Simulation summary

formula	space group	case	experimental value	method	mean atomic volume [Å³/atom]
LaRh2Si2N	I4/mmm	-	-	PET-OMAD-S (machine-learned potential)	15.6
KNbS3	R-3	-	-	PBEsol	24.8
RhPt2Ge2	P-3m1	-	-	SevenNet-l3i5 (machine-learned potential)	16.5
MgPb2S3	Immm	-	-	CAM-B3LYP	24.2
AgAlSnS4	I-4	-	-	optB86b-vdW	23.6
Co3InAl2	P4/mmm	-	-	rSCAN	12.4
SnPb3S2Se2	Cm	-	-	PBEsol	26.5
rocksalt SnSe	Fm-3m	+1.2% strain applied along the [110] axis	unstrained SnSe (Fm-3m): volume = 27.27 Å³/atom (diffraction)	PET-OMAD-S (machine-learned potential)	26.3